Q: What does HSE06 hybrid DFT give for NaLuO2 (P63/mmc)?
A: The calculated direct band gap is 5.212 eV.

When unstrained InLiSe2 (Pna21) is measured, the band gap is 2.83 eV (298 K).
Task: estimate the GW (G0W0 from r2SCAN) result for InLiSe2 (I-42d) (in the LiGaSe2 lattice).
Answer: calculated direct band gap 3.207 eV

Q: What does SCAN+rVV10 give for LiTiNO (Pmmn) (remark: doubtful: the cell isn't fully relaxed)?
A: The calculated direct band gap is 1.394 eV.

Experimentally, unstrained TaYO4 (C2/c) has an optical gap of 5.0 eV (single crystal, absorption edge from Tauc plots of polarized transmittance).
Task: estimate the optB88-vdW result for M'-TaYO4 (P2/c) ((100)-plane biaxial strain: +2%, cell clamped out of plane).
Answer: calculated direct band gap 4.396 eV

Q: What does HSE06 hybrid DFT give for Be5MgS2Te4 (P3m1)?
A: The calculated direct band gap is 1.802 eV and the orientationally averaged effective hole mass (harmonic average) is 0.419 m_e.

Task: estimate the DD-r2SCANH result for Al2GaIn3N6 (P3m1) (+2.4% equibiaxial strain in (0001)).
Answer: calculated direct band gap 1.998 eV

Q: What does r2SCAN meta-GGA give for CuLuO2 (P63/mmc)?
A: The calculated direct band gap is 2.898 eV.

Task: estimate the HSE06@PBE result for Rb2GeF6 (Fm-3m) (in the Cs2GeF6 lattice).
Answer: calculated direct band gap 8.282 eV